Simulation summary

[HSE06] rutile tin dioxide, neutral Sn monovacancy (VSn), 24-atom simulation cell: theoretical E_LUMO − E_HOMO = 0.000 eV, net μ_spin per cell = 4 μ_B, largest atomic spin magnetic moment = 0.611 μ_B
[PBEsol] HfSTe3W, Hf-site Ta (TaHf) in a sheet, dopant: Ta, 16.7% (remark: doubtful): work function = 4.95 eV
[PBE+D3(BJ)] monoclinic MoS3SeW in Cm, #8, sheet, thickness of 2 layers: cleavage energy E_cl = 0.58 J/m²
[PBEsol] tetragonal FeRu in P4/mmm, #123 (remark: doubtful; without LO-TO splitting): highest optical phonon frequency at Γ = 170 cm⁻¹
[r2SCAN+D3(BJ)] tetragonal Be2Cd3S4Te(100) surface in I-4m2, #119, 7.7-Å-thick slab: CBM depth below vacuum = 3.49 eV
[PBEsol] orthorhombic Pb4SSeTe2 in Pmmm, #47: V/N = 30.5 Å3/atom
[PBE] orthorhombic MoS16Ti6Zr in Immm, #71: DOS near E_F (about ±0.4 eV) = 0.354 states/eV per atom, E_mix (ref. ZrTi3S8 and MoTi3S8, both Cmmm) = 4.594 meV per atom
[r2SCAN] MoS4Ta, neutral Ta antisite on the Mo site (TaMo) in a sheet, 36-atom simulation cell: DOS near E_F (about ±0.4 eV) = 0.428 states/eV per atom
[PBE] orthorhombic CoIr2PdSi8 in Cmmm, #65 (remark: doubtful: it includes the strain energy of another functional's geometry): E_mix (ref. PdCo3Si8 and PdIr3Si8, both Cmmm) = 8.421 meV per atom
[PBEsol] rutile-type iridium oxide, Ir-site W (WIr), sublattice concentration 1/8: DOS near E_F (about ±0.4 eV) = 0.457 states/eV per atom
[PBE] YScV2Si4S4 in I4mm: DOS near E_F (about ±0.4 eV) = 0.441 states/eV per atom
[PBE] WC-type vanadium nitride in P-6m2, #187: V/N = 8.7 Å3/atom [measured: VN (Fm-3m): volume 8.82 Å³/atom (293 K, diffraction)]
[PBEsol] monoclinic Ge2Si2TiZr(100) surface in C2, #5, 4.4-Å-thick slab: mean nearest-neighbour distance = 2.531 Å, film thickness measured between the outermost atomic centers = 2.853 Å, smallest interatomic separation = 2.496 Å
[rev-vdW-DF2] ZnSnAsSb in R3m, (11-20) surface, 10.6 Å film (remark: doubtful: it includes the strain energy of another functional's geometry): surface energy = 0.57 J/m²
[LDA] γ-GaSe in R3m, sheet, 1 layer: cleavage energy E_cl = 0.15 J/m²
[PBEsol] body-centered tetragonal indium(101) surface, 12.9-Å-thick slab: work function = 3.80 eV [measured: In (I4/mmm): work function 4.15 eV (polycrystal)]
[PBE+D3(BJ)] rhombohedral CdI4Pb in R-3m, #166, Pb-site Al (AlPb), sublattice concentration 1/4: a = 4.342 Å, lattice constant c = 41.45 Å, mean distance between the dopant and its 6 nearest neighbours = 2.963 Å, ΔV_atom/V_atom = -2.139 %
[PBE] SnSiO4 in Cmmm, neutral Sn vacancy, 24-atom cell, from the pure elements (remark: doubtful: it includes the strain energy of another functional's geometry): formation enthalpy = 7.82 eV
[MACE-MPA-0+D3(BJ) (machine-learned potential)] orthorhombic sodium nitrite (NaNO2) in Imm2, #44, (010)-oriented surface, 10.8-Å-thick slab: surface energy = 0.55 J/m²
[PBE] orthorhombic IrRh(110) surface in Pmmm, #47, 6.7-Å-thick slab: DOS near E_F (about ±0.2 eV) = 1.562 states/eV per atom
[PBEsol] CoPdNi in P3m1: C12 = 154.8 GPa, C13 = 127.9 GPa, C33 = 386.6 GPa, C44 = 82.85 GPa, largest atomic spin magnetic moment = 1.805 μ_B, Hill-averaged Poisson ratio = 0.308
[PBEsol] HfTi2N2O in I4mm: a = 3.069 Å, lattice constant c = 12.99 Å, density ρ = 8.642 g/cc, mean nearest-neighbour distance = 2.094 Å, smallest interatomic separation = 1.995 Å
[PBEsol] orthorhombic N2NbTa(100) surface in Imm2, #44, 4.4-Å-thick slab: surface energy = 3.36 J/m²
[HSE06] germanium selenide (GeSe), sheet: CBM depth below vacuum = 3.25 eV